{"compound": "KNaH2", "system": "(110) thin film, thickness ≈ 10 Å, indexed as {100} in the underlying cubic cell, Tl substituted for the outermost K", "method": "LDA", "E_vac − E_VBM [eV]": 3.70}
{"compound": "Ge2SSe", "space_group": "P2_1/m, monoclinic", "system": "two-dimensional structure, number of layers: 3", "method": "HSE06@PBE", "E_vac − E_VBM [eV]": 4.91, "experiment": "Ge2SSe (alloy, Pnma): ionisation energy 5.6 eV (XPS)"}
{"compound": "Zr2SSe3", "space_group": "Cm", "system": "sheet, 1 layer", "method": "revTPSS", "E_vac − E_VBM [eV]": 5.84}
{"compound": "wurtzite cadmium(II) telluride(10-10) slab", "space_group": "P6_3mc, hexagonal", "system": "12.1 Å thick film", "method": "PBE", "E_vac − E_VBM [eV]": 5.31, "experiment": "CdTe (F-43m): ionisation energy 5.8 eV"}
{"compound": "Al3PAs2", "space_group": "I-4m2", "system": "(100) surface, 3.9 Å film", "method": "r²SCAN", "E_vac − E_VBM [eV]": 5.97}
{"compound": "InGaMgO4(11-20) slab", "space_group": "R3m, rhombohedral", "system": "5.1 Å thick film", "method": "PBE", "E_vac − E_VBM [eV]": 5.78}
{"compound": "BeZn2S2Te(010) slab", "space_group": "Imm2, orthorhombic", "system": "3.9 Å thick film", "method": "r²SCAN", "E_vac − E_VBM [eV]": 4.87}
{"compound": "Cu3In2AlO6(100) slab", "space_group": "C2/m, monoclinic", "system": "7.1 Å thick film", "method": "PBE", "E_vac − E_VBM [eV]": 5.59}
{"compound": "SnZnTe2", "space_group": "R3m, rhombohedral", "system": "two-dimensional structure, number of layers: 2", "method": "LDA", "remark": "doubtful", "E_vac − E_VBM [eV]": 4.43}
{"compound": "In2SeS", "space_group": "P3m1, trigonal", "system": "two-dimensional structure, 1 monolayer", "method": "optB88-vdW", "remark": "doubtful", "E_vac − E_VBM [eV]": 6.30}
{"compound": "HfZrO4", "system": "(010) film, about 10 Å thick (on the ordered crystal's own axes), with Se for the outermost O", "method": "LDA", "E_vac − E_VBM [eV]": 6.64}
{"compound": "Na2MnCl4(010) slab", "space_group": "Pbam, orthorhombic", "system": "11.8 Å thick film", "method": "BLYP", "E_vac − E_VBM [eV]": 4.99}